Simulation summary

Al$_{2}$In$_{2}$As$_{3}$Sb (R3m, No. 160) by DFT (PBEsol) (remark: without LO-TO splitting) -> highest Γ-point phonon frequency 347 cm^-1
AuNi$_{2}$Y$_{3}$ (P4/mmm, No. 123) by DFT (PBEsol) (remark: without LO-TO splitting) -> highest Γ-point phonon frequency 180 cm^-1
InCuLa (P6$_{3}$/mmc, No. 194) by HSE06 hybrid DFT (remark: without LO-TO splitting) -> highest Γ-point phonon frequency 160 cm^-1
InScGd$_{2}$O (P4/mmm, No. 123) by DFT (PBEsol) (remark: not the ground state; without LO-TO splitting) -> highest Γ-point phonon frequency 406 cm^-1
Li$_{5}$NBr$_{2}$ (Immm, No. 71), applied [010]–[100] shear of +3.38% by DFT-LDA (remark: without LO-TO splitting) -> highest Γ-point phonon frequency 695 cm^-1
AlB2-type TiB$_{2}$ by HSE06 hybrid DFT (remark: without LO-TO splitting) -> highest Γ-point phonon frequency 920 cm^-1
Na$_{2}$RbSbO$_{4}$ (I$\bar{4}$2m, No. 121) by r2SCAN+D3(BJ) (remark: without LO-TO splitting) -> highest Γ-point phonon frequency 724 cm^-1
AsF$_{4}$ (P1, No. 1), pressure: 3 GPa by rVV10 (remark: without LO-TO splitting) -> highest Γ-point phonon frequency 700 cm^-1
ordered Sn$_{0.6}$Ge$_{0.2}$Si$_{0.2}$ (R3m, No. 160), applied [1$\bar{1}$00]–[0001] shear of +1.8% by r2SCAN meta-GGA (remark: without LO-TO splitting) -> highest Γ-point phonon frequency 360 cm^-1
ZrTe (P4/nmm), +2.4% biaxial strain in the (001) plane by DFT-LDA (remark: without LO-TO splitting) -> highest Γ-point phonon frequency 180 cm^-1
B$_{4}$P$_{3}$Sb (Amm2, No. 38) by DFT (PBEsol) (remark: without LO-TO splitting) -> highest Γ-point phonon frequency 787 cm^-1
GaMg$_{3}$La$_{4}$ (R$\bar{3}$m, No. 166), pressure: 3 GPa by DFT (PBEsol) (remark: without LO-TO splitting) -> highest Γ-point phonon frequency 227 cm^-1
ordered Mg$_{0.4}$Zn$_{0.6}$S (R3m, No. 160), applied [1$\bar{1}$00]–[11$\bar{2}$0] shear of +3.38% by DFT (PBEsol) (remark: without LO-TO splitting) -> highest Γ-point phonon frequency 393 cm^-1
InGa3P3Sb (P3m1) by DFT (PBEsol) (remark: without LO-TO splitting) -> highest Γ-point phonon frequency 362 cm^-1
rutile SnO$_{2}$ (P4$_{2}$/mnm, No. 136), biaxial ε$_{∥}$ = +3%, (100) plane by r2SCAN meta-GGA (remark: without LO-TO splitting) -> highest Γ-point phonon frequency 739 cm^-1 [experiment: unstrained SnO2 (rutile, P42/mnm): highest zone-centre phonon = 779.5 cm⁻¹ (powder, 80 K, Raman spectroscopy)]
HgIn4Sb4S (R3m), +2% uniaxial strain along [1-100] by r2SCAN meta-GGA (remark: without LO-TO splitting) -> highest Γ-point phonon frequency 300 cm^-1